According to r2SCAN meta-GGA, TiGa₂ [I4₁/amd] has a volume per atom of 15.4 A^3/atom.

According to r2SCAN meta-GGA, Ga₂SiSe [Pna2₁] (remark: no self-trapped carrier was found) has a STH binding energy of 0.00 eV.

According to GGA-PBEsol, LaNi₂In₂ [C2/m] has a volume per atom of 19.9 A^3/atom.

According to r2SCAN meta-GGA, barite-type SrSO₄ has a net magnetic moment μ of 0.00 Bohr magnetons per atom.

According to r2SCAN meta-GGA, the (10-14) surface of LuNbC₂ [R-3m] has a specific surface energy of 1.48 J/m^2.

At the GGA-PBEsol level, MgNbFe₄ [F-43m] shows a shear modulus of 97 GPa and a modulus of elasticity of 248 GPa.

At the r2SCAN+rVV10 level, cadmium dolomite (MgCd(CO₃)₂) shows a volume per atom of 10.1 A^3/atom. When it is measured, the volume is 10.30 Å³/atom (diffraction).

According to GLLB-SC, AgZn₃GaS₅ [P1] has a calculated GLLB-SC band gap of 3.06 eV.

At the r2SCAN meta-GGA level, SrAlTaO5 [C2/c] shows a volume per atom of 13.3 A^3/atom.

According to HSE06 hybrid DFT, Sn₅Nb₃O₁₂F [P6₃/m] has a calculated VBM–CBM gap of 3.51 eV.

According to r2SCAN meta-GGA, Rb₂HfW₃O₁₂ [R-3m] has a theoretical density of 6.47 g/cc, a decomposition energy ΔEd (compound minus competing phases) of 13 meV atom⁻¹ and an E_coh of 6.26 eV/atom.

According to r2SCAN meta-GGA, ErCu₄Be [R3m] (remark: 4f moments left out) has a net magnetic moment μ of 0.00 Bohr magnetons per atom.

According to r2SCAN+D4, GaSiSe [R3m] has a theoretical density of 4.17 g/cc and a D(EF) of 0.174 per eV per atom.

According to r2SCAN meta-GGA, the (021) surface of AgCd₈In₁₅Br₃₂ [Cm] has a specific surface energy of 0.13 J/m^2.

At the r2SCAN meta-GGA level, YGeSi [Cmcm] shows a calculated VBM–CBM gap of 0.00 eV.

According to r2SCAN meta-GGA, the (013) surface of NaBi₄Cu₃W₈O₃₂ [P-1] has a valence band maximum below the vacuum level of 5.57 eV.

At the r2SCAN meta-GGA level, Ti₂SnO₅ [P2₁/m] shows an incompressibility of 44 GPa.

At the HSE06 hybrid DFT level, a neutral oxygen vacancy defect (Vac_O) in SnGeO₄ [I4₁md] shows a M_tot(with vacancy) − M_tot(pristine) of 0.00 μ_B.

At the DD-r2SCANH with spin-orbit coupling level, Ga₂TeS₂ [I4₁md] shows a calculated VBM–CBM gap of 3.39 eV.

According to r2SCAN+U, BaMnB₂O₅ [P2₁/c] has a net magnetic moment μ of 0.00 Bohr magnetons per atom.

At the r2SCAN meta-GGA level, the (101) surface of TmPtGa [Pnma] (remark: on (101), next to Ga, Pt and Tm) shows a r²SCAN co-adsorption energy of adjacent N₂ fragments of -0.31 eV.

At the r2SCAN meta-GGA level, Y₅Ga₃ [P6₃/mcm] shows a theoretical density of 5.12 g/cc, a decomposition energy ΔEd (compound minus competing phases) of 30 meV atom⁻¹, an E_coh of 4.22 eV/atom and a D(EF) of 0.89 per eV per atom.

At the an optimally tuned hybrid (PBE-based, with a spin-orbit correction) level, Ba₂BiNbO₆ [R-3] shows a calculated Eg,dir − Eg,fund (OT hybrid functional) of 0.03 eV.

At the r2SCANh level, Zn₈Si₈Sb₃As₁₂P [C2] shows a volume per atom of 22.2 A^3/atom.